Simulation summary

At the PBE level, NbZr$_2$O$_6$ (niobium zirconium oxide) (#139) (under biaxial strain of +2.4% in the (110) plane) shows a DOS near E$_F$ (about ±0.2 eV) of 0.579 states/eV per atom, an energy relative to the unstrained structure of 20.22 meV/atom and a mean biaxial stress (tension positive) of 12.29 GPa. At the LDA level, Au$_4$In$_7$Sb (gold indium antimonide) (#38) (at p = 3 GPa) shows an atomic volume of 22.2 Å3/atom. According to PBEsol, NaLiY$_2$S$_4$ (sodium lithium yttrium sulfide) (#2) (ordered, space group P$\bar{1}$) (remark: doubtful: it relaxed to a cell whose proportions differ from the given one's by over 8%) has a computed energy band gap of 1.79 eV. According to PET-OMAD-S+D3(BJ) (machine-learned potential), Al4TeSeS2 (P3m1, trigonal) (P3m1 configuration, 12% heteroatomic pairs) has an atomic volume of 23.1 Å3/atom. At the SevenNet-0 (machine-learned potential) level, BaSnO$_2$S (#123) shows a heat of formation of -1.64 eV per atom. At the CHGNet 0.3.0 (machine-learned potential) level, Ca2AlVO6 (Fm-3m) (at 6 GPa) shows an atomic volume of 10.4 Å3/atom. At the MACE-MPA-0 (machine-learned potential) level, Pd2Ni2GeSi3 (Pm) (-1.2% biaxial strain in the (010) plane) shows an atomic volume of 13.8 Å3/atom. According to LDA, ordered Na$_{0.5}$Li$_{2.5}$P (#156) (+2% biaxial strain in (0001), no Poisson relaxation) has a computed energy band gap of 0.91 eV. At the LDA level, an atomically thin sheet of ordered GeSe$_{0.5}$Te$_{0.5}$ (uniaxial strain of +2% in the sheet plane, transverse to the shortest primitive vector) shows an average electron effective mass of 0.59 m_0. According to HSE06, ordered W$_{0.5}$Mo$_{0.5}$Se$_3$ (#38) has a computed energy band gap of 0.00 eV. At the PBEsol level, the Ni-Au-Cd-Zn compound NiAu$_2$CdZn$_4$ (#166) shows an atomic volume of 14.8 Å3/atom. According to PBE, AlGa$_3$P$_3$As (#8) has a heat of formation of -0.44 eV per atom. According to MACE-MPA-0 (machine-learned potential), the Fe-Co-Mn-Ni compound Fe$_6$CoMnNi$_2$ (#99) has a bulk modulus B$_0$ of 153 GPa. According to PBEsol, ordered Al$_{0.5}$In$_{0.5}$N (#160) (under biaxial strain of +1% in the (0001) plane) has a unit cell dimension a of 3.334 Å, a c of 16.31 Å, a ρ$_{calc}$ of 5.388 g/cc, a mean NN distance of 1.958 Å, a smallest first-neighbour distance of indium of 2.106 Å and a first-shell In bond distance (max.) of 2.177 Å. According to MS2, PbZrO$_3$ (lead zirconium oxide) (#221) (lattice parameters set to PbTiO$_3$ values) has a computed lowest direct bandgap of 2.406 eV. According to LDA, Hf$_2$GeSiO$_8$ (#82) has an atomic volume of 9.7 Å3/atom. According to MACE-MPA-0 (machine-learned potential), Mg$_{14}$CuMnO$_{16}$ (magnesium copper manganese oxide) (#123) (under biaxial strain of -0.8% in the (001) plane) has an energy relative to the unstrained structure of 1.018 meV/atom and a mean biaxial stress (tension positive) of -2.160 GPa. According to PBE, TaMoO$_4$ (tantalum molybdenum oxide) (#14) has a unit cell dimension a of 5.113 Å, a unit cell dimension b of 5.074 Å, a c of 5.078 Å, a ρ$_{calc}$ of 8.598 g/cc, a mean NN distance of 2.027 Å and a conventional unit-cell parameter β of 91.94 deg. In the lab, LiPdGa2 (Fm-3m) at ambient pressure shows a volume of 13.87 Å³/atom (diffraction). At the PET-OMat-S (machine-learned potential) level, the Li-Pd-Ga compound LiPdGa$_2$ (#225) (at p = 10 GPa) shows an atomic volume of 13.4 Å3/atom. According to r²SCAN+rVV10, VMoI$_6$ (vanadium molybdenum iodide) (#162) has a largest atomic spin magnetic moment of 2.355 μ_B. At the WC level, ZrSiO$_4$ (#65) (lattice parameters set to ZrGeO$_4$ values) shows an average electron effective mass of 0.49 m_0. Experiment gives BP (F-43m) a smallest direct gap of 4.25 eV (film, photo- and electroreflectance). According to HSE06@PBE, zinc-blende BP (-3% [110] uniaxial strain, lateral dimensions fixed) has a computed lowest direct bandgap of 3.832 eV. At the PBE level, Mg4CdZnO6 (P-3m1) shows an atomic volume of 10.6 Å3/atom. According to PBEsol, hcp Pd (at p = 4.5 GPa) has a DOS near E$_F$ (about ±0.2 eV) of 2.323 states/eV per atom and an average v$_F$ of 2.379 10⁵ m/s. According to PW91, CrNbO$_4$ (chromium niobium oxide) (#65) (remark: doubtful: it includes the strain energy of another functional's geometry) has a heat of formation of -2.41 eV per atom. According to PET-OMAD-S (machine-learned potential), La$_3$Ti$_2$N$_3$O$_4$ (#71) has an atomic volume of 13.2 Å3/atom. At the PET-OMat-S (machine-learned potential) level, HCdSCl (#186) shows an atomic volume of 22.6 Å3/atom. At the PBE level, InBN$_2$ (#160) shows an average electron effective mass of 0.18 m_0. According to HSE06@PBE, an atomically thin sheet of ordered MoS$_{0.5}$Se$_{1.5}$ has a computed energy band gap of 2.10 eV. Experiment gives AlAs (F-43m) a smallest direct gap of 3.02 eV (zincblende, 300 K). At the HSE06@PBE level, zinc-blende AlAs (F-43m) shows a computed lowest direct bandgap of 2.793 eV. Measurements on NbBi2O6 (Pbca) at ambient pressure find a volume of 13.63 Å³/atom (295 K, diffraction). At the CHGNet 0.3.0 (machine-learned potential) level, NbBi$_2$O$_6$ (niobium bismuth oxide) (#61) (at p = 20 GPa) shows an atomic volume of 11.8 Å3/atom. According to PBE, CoPd3Si4 (Pm) (at 8 GPa) has an atomic volume of 13.6 Å3/atom.